Calculated properties

HISS+SOC predicts that LaY2Ga [Pmm2] has a DOS near E_F (about ±0.2 eV) of 1.018 states/eV per atom and a Fermi-surface average of v_F of 2.436 10⁵ m/s. LDA gives SiSn [R-3m] (-0.5% uniaxial strain along [0001]) a DOS near E_F (about ±0.2 eV) of 0.224 states/eV per atom and a Fermi-surface average of v_F of 4.550 10⁵ m/s. AM05 gives TaNbAgNi [P4mm] a DOS near E_F (about ±0.2 eV) of 0.831 states/eV per atom and a Fermi-surface average of v_F of 2.581 10⁵ m/s. PBEsol predicts that HfMoB2 [Amm2] (in the TaMoB2 lattice) has a DOS near E_F (about ±0.2 eV) of 0.153 states/eV per atom, a Fermi-surface average of v_F of 4.520 10⁵ m/s, a direction-averaged Drude plasma frequency of 3.046 eV and a product of resistivity and electron mean free path, averaged over directions of 30.06 10⁻¹⁶ Ω m². OFR2 predicts that In7Sn2 [P-31m] (+1.6% (11-20) biaxial strain) has a DOS near E_F (about ±0.2 eV) of 0.450 states/eV per atom, a strain-induced change in total energy of 2.986 meV/atom and a mean in-plane stress (negative in compression) of 1.189 GPa. PBEsol predicts that Hf2Zr2O [P4/mmm] has a DOS near E_F (about ±0.2 eV) of 0.690 states/eV per atom, a G_Hill of 73.86 GPa, a Young's modulus E in the Hill approximation of 188.6 GPa, a single-crystal elastic constant C11 of 213.9 GPa, a single-crystal elastic constant C12 of 110.4 GPa and a single-crystal elastic constant C13 of 99.27 GPa. vdW-DF3-opt2 gives HfZrZn2 [P4mm] a DOS near E_F (about ±0.2 eV) of 0.714 states/eV per atom and a Fermi-surface average of v_F of 3.516 10⁵ m/s. HSE06 gives AgAl5 [Pmmm] (remark: doubtful) a DOS near E_F (about ±0.2 eV) of 0.302 states/eV per atom. r2SCAN gives Ta [Im-3m] (-0.5% (111) biaxial strain) a DOS near E_F (about ±0.2 eV) of 1.275 states/eV per atom, a Fermi-surface average of v_F of 6.148 10⁵ m/s, a direction-averaged Drude plasma frequency of 8.878 eV, an in-plane Drude plasma frequency of 8.879 eV, an intraband plasma energy for polarisation parallel to the c axis of 8.875 eV and a product of resistivity and electron mean free path, averaged over directions of 4.320 10⁻¹⁶ Ω m². In the lab, unstrained Ta (Im-3m) shows a plasma energy of 7.2 eV (295 K, Drude fit). r2SCAN predicts that Zr3TaC2N2 [R-3m] (-3% biaxial strain in the (0001) plane) has a DOS near E_F (about ±0.2 eV) of 0.286 states/eV per atom, a strain-induced change in total energy of 37.73 meV/atom and a mean in-plane stress (negative in compression) of -17.36 GPa. HISS gives SrScZn2Ga2 [P-3m1] (in the SrYZn2Ga2 lattice) a DOS near E_F (about ±0.2 eV) of 0.327 states/eV per atom. HSE06 gives Sr2CuZnO4 [P4/mmm] (+2% biaxial strain in the (001) plane) a DOS near E_F (about ±0.2 eV) of 0.074 states/eV per atom, a strain-induced change in total energy of 8.025 meV/atom and a mean in-plane stress (negative in compression) of 3.836 GPa.